cubic Laves phase TmPt2: calculated and measured properties

Lattice constant a: calculated: HSE 7.583 Å; optB88-vdW 7.64 Å; SCAN 7.513 Å; r²SCAN 7.585 Å; rVV10 7.719 Å; PBE0 7.589 Å; BLYP 7.771 Å; vdW-DF2 7.866 Å; r2SCAN+D3 7.55 Å; r2SCAN+D4 7.566 Å; HSEsol 7.517 Å; GGA-PBE 7.643 Å; LDA 7.482 Å; GGA-PBEsol 7.542 Å | experiment: 7.556 Å (diffraction)
Volume: calculated: r²SCAN 18.19 Å³/atom; r2SCAN+rVV10 17.96 Å³/atom; LDA 17.45 Å³/atom; LAK 18.8 Å³/atom; HSE 18.17 Å³/atom; MS2 17.78 Å³/atom; GGA-PBE 18.61 Å³/atom; optB86b-vdW 18.23 Å³/atom; BLYP 19.55 Å³/atom; revTPSS 17.93 Å³/atom; OFR2 17.93 Å³/atom; GGA-PBEsol 17.87 Å³/atom; PBE0 18.21 Å³/atom; revPBE 18.89 Å³/atom | experiment: 17.97 Å³/atom (diffraction)